Simulation summary

Q: What does DFT (PBEsol) give for PbHfS₃ [R3c, #161] (-1.6% biaxial strain in the (0001) plane)?
A: The cell volume per atom is 23.0 Å³/atom.
In experiments on unstrained PbHfS3 (Pnma), the volume is 23.40 Å³/atom (diffraction).